DFT results

Formula, Space group, System, Method, Remark, Result, lab value
Ga2BC2, I4/mmm, -, PET-MAD-S 1.6 (machine-learned potential), -, mean atomic volume 10.8 Å^3/atom, -
TaW2SnSe8, Pmm2, -, PBE+D3(BJ), -, E_f -0.39 eV atom⁻¹, -
Sn2CO6, C222, -, PBE, -, electron effective mass 0.40 m_e, -
Sc5In2N7, C2/m, -, PBEsol, -, electron effective mass 0.38 m_e, -
ZnPtF6, R-3m, -, PBE, -, mean atomic volume 19.5 Å^3/atom, ZnPtF6 (R-3): volume = 12.37 Å³/atom (diffraction)
TaMo4CN4, P-6m2, lattice parameters set to TaNb4CN4 values, PBE, -, density of states N(E) averaged over approximately EF ± 0.2 eV 0.479 states/eV per atom, -
tetragonal rutile tin(IV) oxide, -, +1.5% biaxial strain parallel to (110), LDA, -, mean atomic volume 12.5 Å^3/atom, unstrained SnO2 (P42/mnm): volume = 11.92 Å³/atom (diffraction)
LiSbS2, Pmmm, pressurized to 2 GPa, PBEsol, -, density of states N(E) averaged over approximately EF ± 0.2 eV 0.360 states/eV per atom; average Fermi velocity 5.309 10⁵ m/s, -
Ni2ZnO4, I41/a, on the lattice of Cu2ZnO4, PBEsol, -, magnetic moment per atom 0.28 μB/atom, -
full-Heusler MnCo2Sb, -, -, LDA, -, magnetic moment per atom 1.40 μB/atom, -
RbMgNiF6, Imma, -, r2SCAN, -, magnetic moment per atom 0.00 μB/atom, -
Li2NiAlO4, C2/m, +3% biaxial strain parallel to (001), PET-OMat-S (machine-learned potential), -, mean atomic volume 8.8 Å^3/atom, -
NiCu7In4, P-3m1, pressurized to 16 GPa, PET-OMat-S (machine-learned potential), -, mean atomic volume 13.4 Å^3/atom, -
wurtzite indium monoantimonide, -, "(0001) in-plane biaxial strain of +2%, no out-of-plane cell relaxation", PET-OMAD-S (machine-learned potential), -, energy relative to the unstrained structure 8.654 meV/atom; average in-plane stress (σxx + σyy)/2 (tensile > 0) 1.857 GPa, -
MnZnSe2, P-6m2, -, PBEsol, -, average Fermi velocity 2.827 10⁵ m/s; highest spin magnetic moment among all atomic sites 4.279 Bohr magnetons, -
Ta2SiGe, Pmmm, -, MACE-MPA-0 (machine-learned potential), -, mean atomic volume 16.3 Å^3/atom, -
Ni2Cu3, C2/m, -, PBE, -, lattice parameter along the a axis 7.966 Å; lattice parameter b 3.595 Å; cell length c 5.642 Å; mass density 8.892 g/cm^3; avg. NN distance rNN 2.518 Å; lattice parameter β (conventional cell) 134.6 deg, -
LiCuH2, I-42d, -, MACE-MPA-0 (machine-learned potential), -, elastic Debye temperature θD 446.9 K, -
L12 AgPt3, Pm-3m, under uniaxial strain of -1.5% in the [001] direction, r2SCAN, -, "density of states N(E) averaged over approximately EF ± 0.2 eV 0.878 states/eV per atom; average Fermi velocity 4.358 10⁵ m/s; energy relative to the unstrained structure 1.322 meV/atom; uniaxial stress (+ tensile, − compressive) -1.630 GPa", -
Pt2Ge, Pnma, lattice parameters set to Co2Ge values, r2SCAN, -, density of states N(E) averaged over approximately EF ± 0.4 eV 0.277 states/eV per atom, -
InAlN2, C2, -, PBEsol, -, theoretical direct band gap 0.975 eV, "Al0.5In0.5N (alloy, wurtzite, P63mc): optical gap = 2.56 eV (film, sputtered on sapphire, degenerate n-type 10^20-10^21 cm-3, Burstein-Moss shifted)"
2H-gold, -, -, PET-OMAD-S (machine-learned potential), -, elastic Debye temperature θD 153.1 K, Au (phase not stated): Debye temperature = 165 K (low temperature limit)
AgCu2Al, R-3m, pressurized to 8 GPa, PET-MAD-S 1.6 (machine-learned potential), -, mean atomic volume 12.8 Å^3/atom, -
Ca2FeTl2O6, Cmce, -, PBE+U, -, magnetic moment per atom 0.00 μB/atom, -
TiCu, Pmma, -, MACE-MPA-0 (machine-learned potential), -, lowest optical-branch frequency at the BZ center (negative for an imaginary mode) 86.19 cm⁻¹, -
α-quartz SiO2, P3121, +1% biaxial strain in the (0001) plane, rev-vdW-DF2, -, energy relative to the unstrained structure 0.744 meV/atom; average in-plane stress (σxx + σyy)/2 (tensile > 0) 0.942 GPa, -
TaNbAsP, Imm2, pressurized to 5 GPa, LDA, -, density of states N(E) averaged over approximately EF ± 0.2 eV 0.155 states/eV per atom, -
HfSn3S8, P4/mmm, pressurized to 5 GPa, PBEsol, -, mean atomic volume 19.9 Å^3/atom, -
Sn4Se3S, Pm-3m, -, r2SCAN, -, "polycrystalline longitudinal elastic wave velocity vl 4.103 km s⁻¹; speed of sound (shear waves, polycrystal) 2.317 km s⁻¹; elastic Debye temperature θD 257.5 K", -
WMoS4, -, freestanding sheet, r2SCAN, doubtful: so small a gap may close between the k-points, theoretical bandgap energy 0.03 eV, -
Mo2STe3, P3m1, -, optB88-vdW, doubtful: the gap is so narrow that the bands may be crossed or inverted, theoretical direct band gap 0.372 eV, -
SrPd2Ge2, I4/mmm, at 8 GPa, MACE-MPA-0 (machine-learned potential), -, mean atomic volume 18.7 Å^3/atom, -